DFT (r2SCAN) predicts that Na2Zn3SnAs4 (Cm) has an E_form of -0.4 eV atom⁻¹.
HSE06 with spin-orbit coupling gives N6 Ta3 Y1 (P2_1/m, #11) a difference between the direct and fundamental band gaps (HSE06+SOC) of 0.00 eV and a spin–orbit lowering of the HSE06 gap E_g of 0.00 eV.
DFT (r2SCAN) predicts that B32 C16 La16 Pd31 Sn1 (I-42m, #121) has an atomic volume of 14 Å3/atom.
r²SCAN+U gives Mn1 O4 Sb2 (P4_2/mbc, #135) a shear modulus μ of 17 GPa and a modulus of elasticity of 46 GPa.
DFT (r2SCAN) gives O18 Ti11 (P1, #1) a shear modulus μ of 85 GPa and a modulus of elasticity of 223 GPa.
revTPSS predicts that Ni7 Si3 (C2/m, #12) has a magnetic moment per atom of 0.0 Bohr magnetons per atom.
DFT (r2SCAN) predicts that L12 zirconium trialuminide (Pm-3m, #221) has a calculated density of 4.19 g/cc, an energy of cohesion of 4.62 eV atom⁻¹ and an electronic DOS g(E_F) of 0.41 per eV per atom. Experiment gives ZrAl3 (tetragonal, I4/mmm) a density of 4.1 g/cm³.
DFT (r2SCAN) predicts that α-AgGaO2 (R-3m) has an atomic volume of 12 Å3/atom. As measured, AgGaO2 (Pna21) has a volume of 13.59 Å³/atom (293 K, diffraction).
DFT (PBEsol) predicts that the (112) surface of Ag1 Pt5 Si1 (P4/mmm, #123) has a surface formation energy of 1.6 J/m^2.
r²SCANh gives Be1 Hg4 Se5 (I-4, #82) a theoretical bandgap of 0.6 eV.
r²SCANh predicts that a neutral Zn monovacancy (V_{Zn}) in Mo6 O24 Zn7 (P-1, #2) (Zn-rich) has a defect formation enthalpy ΔH_f of -0.5 eV.
BEEF-vdW, on RPBE's structures predicts that the (100) surface of Ge3 In3 Ni5 Rh1 (Pmm2, #25) has an energy of adsorption E_ad of hydrogen at the BEEF-vdW level of -0.46 eV, an energy of adsorption E_ad of sulfur at the BEEF-vdW level of -1.33 eV and a BEEF-vdW adsorption energy difference (H minus S) of 0.87 eV.